{"compound": "orthorhombic Ga2PAs", "space_group": "Pca21", "system": "(100) face, 10.2 Å film", "method": "TASK", "VBM depth below vacuum [eV]": 5.20}
{"compound": "orthorhombic WBa2O5", "space_group": "Pnma", "system": "Co atom occupying a W lattice site, 1 in 4", "method": "HSE", "remark": "doubtful: the cell isn't fully relaxed", "calculated largest spacing between adjacent energy levels near the Fermi level [eV]": 1.444, "calculated E_LUMO − E_HOMO [eV]": 1.444, "total magnetization of the cell [μB]": 3, "maximum site-projected spin moment [μB]": 1.888, "experiment": "undoped WBa2O5 (Pnma): band gap 3.9 eV (powder, UV-vis diffuse reflectance)"}
{"compound": "tetragonal Ga2S2Se", "space_group": "I41md", "system": "Hg atom occupying a Ga lattice site, 1 in 12", "method": "r²SCAN", "substitutional energy [eV]": 2.57}
{"compound": "MgAl2O4", "space_group": "R3m", "method": "r²SCAN", "average electronic part of the relative permittivity": 2.951, "static refractive index n(0) averaged over directions": 1.718, "extraordinary minus ordinary refractive index": -0.004, "experiment": "MgAl2O4 (Fd-3m): electronic permittivity 3 (from n squared); MgAl2O4 (spinel, Fd-3m): refractive index 1.71 (at 589 nm, natural gemstone)"}